DFT results

According to LDA, Ag8Ni [I4/mmm] has a DOS near E_F (about ±0.2 eV) of 0.342 states/eV per atom. According to PBEsol+DMFT, Co7Au2 [P-31m] has a max. long-lived d moment (PM state) of 1.087 μ_B, a max. d-shell μ_inst of 1.681 μ_B and a mass enhancement m*/m of 2.692. According to SevenNet-l3i5 (machine-learned potential), Fe₇Ni₅ [Pmm2, no. 25] has a formation energy per atom of 0.01 eV/atom. At the PET-MAD-S 1.6 (machine-learned potential) level, Sr₅Ga₅Pb [P-6m2, no. 187] shows a minimum optical phonon frequency ω_min at the Γ point (imaginary modes negative) of 49.85 cm-1. At the SCAN+rVV10 level, Cu₄Hf₂Te₅S [Cm, no. 8] shows a hole effective mass (harmonic mean over directions) of 0.259 m₀. According to non-SCC DFTB (tight binding), α-cristobalite SiO₂ [P4₁2₁2, no. 92] has a volume per atom of 13.5 Å³ per atom. Experiment gives it a volume of 14.27 Å³/atom (296 K, diffraction). At the PBEsol level, Ag₃InP₂O₈ [C2/m, no. 12] ((001)-plane biaxial strain: +1.5%) shows a volume per atom of 12.7 Å³ per atom. At the LDA level, Co₃Ni [P-6m2, no. 187] (under an applied pressure of 8 GPa) shows a net magnetic moment μ of 1.35 μB per atom. According to PET-MAD-S 1.6 (machine-learned potential), Hf₃Pd₂Al₃ [P-62m, no. 189] (remark: without LO-TO splitting) has a highest phonon wavenumber at q = 0 (without LO–TO splitting) of 307 cm-1. At the SCAN+rVV10 level, Ca₄PSe₂Cl [I4/mmm, no. 139] shows a formation energy per atom of -2.12 eV/atom. According to PBEsol, BaYCu₂Pb₂ [P-3m1, no. 164] has a formation energy per atom of -0.39 eV/atom. According to r2SCAN+D3(BJ), ZrS₃ [P2₁/m, no. 11] (uniaxial [001] strain of -1.5%) has an energy relative to the unstrained structure of 0.811 meV atom⁻¹ and a stress along the uniaxial loading direction (positive for tension) of -0.773 GPa.